Computed values

Hf10CrSb5 in I422 | DFT (PBE) | average volume per atom 21.2 Å³ per atom
NbW in Cmmm | DFT (PBE) | average volume per atom 16.9 Å³ per atom
gold (Au) | DFT (PBE) | average volume per atom 18.2 Å³ per atom [observed: volume = 16.96 Å³/atom (diffraction)]
lead metaniobate (PbNb2O6) in R3, (0001) biaxial strain, ε = -1% | DFT (r2SCAN) (remark: doubtful) | average volume per atom 13.7 Å³ per atom [observed: unstrained PbNb2O6 (R3m): volume = 13.62 Å³/atom (diffraction)]
sodium indate (NaInO2) in R-3m, (0001) biaxial strain, ε = +1.6% | DFT (PBEsol) | average volume per atom 12.7 Å³ per atom
In2Al4N5Sb in P3m1, (0001) biaxial strain, ε = -2% | rev-vdW-DF2 | average volume per atom 14.1 Å³ per atom
magnesium germanium arsenide (MgGeAs2) in Pna2_1 | PET-OMat-S (machine-learned potential) | average volume per atom 25.6 Å³ per atom
SRO (SrRuO3) in Imma | CHGNet 0.3.0 (machine-learned potential) | average volume per atom 12.6 Å³ per atom [observed: SrRuO3 (Pnma): volume = 12.08 Å³/atom (diffraction)]
Ag2InGaTe4 in Ama2, (001) biaxial strain, ε = +2% | DFT (PBE) | average volume per atom 34.1 Å³ per atom
ordered InAs0.5P0.5 in P3m1, (0001) biaxial strain, ε = +2% | DFT (r2SCAN) | average volume per atom 27.9 Å³ per atom
niobium phosphide (NbP) in P-6m2 | PET-OMAD-S (machine-learned potential) | average volume per atom 15.5 Å³ per atom
PtNiGeSi in Pmc2_1 | DFT (PBEsol) | average volume per atom 14.0 Å³ per atom
Ga6PN5 in P31m | GFN1-xTB (tight binding) | average volume per atom 14.4 Å³ per atom
In5AlP6 in P-4m2 | MACE-MPA-0 (machine-learned potential) | average volume per atom 25.6 Å³ per atom
ordered TiSi0.75Ge0.25 in P2/m | PET-OMat-S (machine-learned potential) | average volume per atom 15.1 Å³ per atom
Zr3Ga2 in P4/mbm | PET-MAD-S 1.6 (machine-learned potential) | average volume per atom 20.0 Å³ per atom [observed: volume = 19.94 Å³/atom (diffraction)]
zinc blende magnesium telluride | PBE+D3 | average volume per atom 33.9 Å³ per atom [observed: MgTe (P63mc): volume = 32.42 Å³/atom (diffraction)]
Li3SeS2 in P4/mmm | PET-OMat-S (machine-learned potential) | average volume per atom 16.1 Å³ per atom
Er2NiSiGe in C2/m | DFT (PBE) | average volume per atom 18.9 Å³ per atom
ordered In0.75Al0.25P in Pm | DFT (PBEsol) | average volume per atom 24.0 Å³ per atom
ZrMo3N4 in Cmmm | DFT (PBE) | average volume per atom 10.6 Å³ per atom
Mn3Fe3Ga2 in Amm2, (010) biaxial strain, ε = -3% | DFT (PBEsol) | average volume per atom 11.5 Å³ per atom
Fe3Sn in P63/mmc, no spin | BLYP | average volume per atom 13.6 Å³ per atom [observed: Fe3Sn (P63/mmc): volume = 13.98 Å³/atom (diffraction)]
FeCo3B4 in Pm, +1% uniaxial strain along [001] | PET-OMat-S (machine-learned potential) | average volume per atom 7.8 Å³ per atom